According to DFT (PBE), Na2Au3In (R-3m) has a density of 9.46 g/cm³, an energy above competing phases of -1 meV/atom, a cohesive energy of 2.61 eV/atom and a states at Fermi level of 0.32 per eV per atom.
At the r2SCAN meta-GGA level, Ti2NH (I4_1/amd) shows an energy of formation of -1.21 eV per atom.
Measurements on EuCuAs (P63/mmc) find an ordered moment of 6.95 μB (for Eu, at 1.5 K, by neutron diffraction, on a powder). Measurements on EuCuAs (hexagonal Ni2In-type, P63/mmc) find a saturation moment per atom of 2.333 μB (single crystal, in a saturating field, 2 K, vibrating sample magnetometry). At the r2SCAN meta-GGA level, EuCuAs (I4_1md) shows a largest atomic moment of 6.79 μB, a magnetisation of 1.30 T, a size of the spin polarisation at Fermi level of 100 % and a lead of parallel spins over the best other order of 24 meV per magnetic atom.
At the HSE06 hybrid DFT level, MgAlSiN3 (Cc) shows a calculated band gap of 5.50 eV.